First-principles data

W2Ru3Ni [Cm], +2.4% biaxial strain in the (100) plane | HSE06 | calculated band gap E$_g$ 0.0 eV
orthorhombic Hf$_5$C$_4$As [Immm] | r2SCAN+D3(BJ)-ATM | calculated band gap E$_g$ 0.0 eV
monoclinic C$_{12}$H$_6$S$_6$ [C2/c] | B3LYP | calculated band gap E$_g$ 2.1 eV
rhombohedral CaZnCdSO$_6$ [R3] | B3PW91 (remark: doubtful: the cells may differ in a second way, such as a distortion that only some of them made, so their differences needn't come from the stated change) | calculated band gap E$_g$ 4.2 eV
tetragonal intermetallic Rh$_8$Cu [I4/mmm] | PBEsol+DMFT | calculated band gap E$_g$ 0.0 eV
cubic niobium carbide, (110) in-plane biaxial strain of +1.6% | SCAN | calculated band gap E$_g$ 0.0 eV [lab value: unstrained NbC (Fm-3m): band gap 0 eV (a metal, no gap)]
rhombohedral calcium lanthanum zirconium oxide CaLa$_2$ZrO$_6$ [R3], in the CaY$_2$ZrO$_6$ lattice | HSE06 | calculated band gap E$_g$ 6.2 eV
rhombohedral scandium silver vanadium telluride Sc$_3$Ag$_3$VTe$_8$ [R-3m], pressure: 1.5 GPa | HSE06 | calculated band gap E$_g$ 0.0 eV
trigonal Al$_2$TeO$_6$ [P-31m], (11-20) in-plane biaxial strain of -1.5% | r2SCAN | calculated band gap E$_g$ 2.7 eV
monoclinic copper germanium selenide [Cc] | HSE06 | calculated band gap E$_g$ 0.5 eV [lab value: band gap 0.81 eV (300 K, optical absorption edge)]
cubic indium tin selenide In$_4$SnSe$_4$ [Pa-3] | PBEsol | calculated band gap E$_g$ 0.9 eV [lab value: band gap 1.6 eV (powder, diffuse reflectance UV-visible spectroscopy)]
monoclinic C$_{16}$H$_6$N$_4$O$_4$ [P2$_1$], pressure: 6 GPa | HSE06+D3(BJ) (remark: doubtful: the cell isn't fully relaxed) | calculated band gap E$_g$ 1.7 eV
orthorhombic intermetallic AuCu$_4$Mg$_3$Zn [Fmm2] | PBEsol | calculated band gap E$_g$ 0.0 eV
tetragonal ZrTiGe$_2$O$_8$ [I-4] | TM | calculated band gap E$_g$ 2.9 eV
monoclinic sodium ruthenium oxide NaRuO$_3$ [P2$_1$/c] | r2SCAN0 (remark: doubtful) | calculated band gap E$_g$ 1.2 eV
Sb2Ga2SSe5 [P-3m1], +1% uniaxial strain along [11-20], other dimensions held | HSE06+D3(BJ) | calculated band gap E$_g$ 0.0 eV
cubic Ba$_2$AsTaO$_6$ [Fm-3m] | LDA | calculated band gap E$_g$ 2.2 eV
trigonal Au$_5$Cu$_4$Ge$_2$Sb [P3m1] | HSE06 | calculated band gap E$_g$ 0.0 eV
rhombohedral Ge$_3$Bi$_2$Te$_6$ [R3m], uniaxially strained by +1.5% along [11-20] | HSE06 | calculated band gap E$_g$ 0.0 eV [lab value: unstrained Ge3Bi2Te6 (R-3m): band gap 0.24 eV (0 K, intrinsic conductivity against temperature)]
tetragonal intermetallic VNbWRu$_3$ [P4mm], (001) in-plane biaxial strain of -0.8% | PBEsol | calculated band gap E$_g$ 0.0 eV
trigonal W$_2$Mo$_2$S$_5$Te$_3$ [P3m1], uniaxially strained by -0.8% along [11-20] | HSE06+D3(BJ) | calculated band gap E$_g$ 0.4 eV
tetragonal calcium scandium tantalum oxide Ca$_2$ScTaO$_6$ [P4/mmm] | PBEsol0 | calculated band gap E$_g$ 3.9 eV
BaCa5O6 [C2/m], -1.5% biaxial strain in the (001) plane | PBEsol | calculated band gap E$_g$ 3.0 eV
C22H12Se4 [P-1] | rev-vdW-DF2 | calculated band gap E$_g$ 1.4 eV